LiOsO2F2 (P-421m) / DFT (r2SCAN) / net moment: 0.0 μB per atom
quadruple perovskite CaCu3Mn4O12 (Im-3) / DFT (r2SCAN) / shear modulus: 136 GPa / Young's modulus: 340 GPa
Li7Zn2Si (Imma), no spin / DFT (r2SCAN) / energy of formation: -0.1 eV per atom
UO (P6₃/mmc, hexagonal) / DFT (r2SCAN) / density: 14.18 g/cm³ / cohesive energy: 6.63 eV/atom / states at Fermi level: 0.30 per eV per atom [observed: UO (NaCl type, Fm-3m): density = 14.1 g/cm³ (X-ray)]
ZrCoAl (Cmcm, orthorhombic) / DFT (r2SCAN) / density: 6.31 g/cm³ / energy above competing phases: 86 meV/atom / cohesive energy: 5.11 eV/atom / states at Fermi level: 0.75 per eV per atom
Li₂CuO₂ (Immm, orthorhombic) / DFT (PBE) / bulk modulus: 90 GPa
BaSrTiO₄ (Cmcm, orthorhombic) / hybrid DFT (HSE06) / theoretical band gap: 5.3 eV
GdLuFe4 (R-3m) / DFT (r2SCAN) / density: 9.51 g/cm³ / energy above competing phases: 28 meV/atom / cohesive energy: 4.53 eV/atom / states at Fermi level: 0.79 per eV per atom
Tl3ScF6 (P-1) / DFT (r2SCAN) / net moment: 0.0 μB per atom
GeI₂ (R-3m, rhombohedral) / hybrid DFT (HSE06) / theoretical least direct gap: 2.63 eV [observed: GeI2 (P-3m1): band gap = 2.59 eV (optical measurement)]
BaCo4SnO7 (I-4), pH: 7 / a Pourbaix diagram (r2SCAN+U, with tabulated energies of ions and oxides) / driving force to decompose in water at pH 7 and 0.4 V: 0.21 eV per atom / share of its atoms other than O and H that dissolve or leave as gas at pH 7 and 0.4 V: 83 % / volume of the solids with oxygen that it turns into at pH 7 and 0.4 V, over its own: 0.2
NaCuSe₂ (I-4m2, tetragonal) / hybrid DFT (HSE06) / density: 4.68 g/cm³ / energy above competing phases: 72 meV/atom
KMoF₄ (P4/mbm, tetragonal) / hybrid DFT (HSE06) / theoretical least direct gap: 3.70 eV
SBr₂ (P2₁, monoclinic) / r2SCAN+D4 / theoretical least direct gap: 1.42 eV
FeTa₃O₆ (P6₃/mcm, hexagonal) / DFT (PBE) / density: 9.63 g/cm³ / energy above competing phases: 327 meV/atom / cohesive energy: 6.90 eV/atom / states at Fermi level: 0.60 per eV per atom
Nb3SBr7 (P3m1) / HSE06+D3 / theoretical band gap: 1.6 eV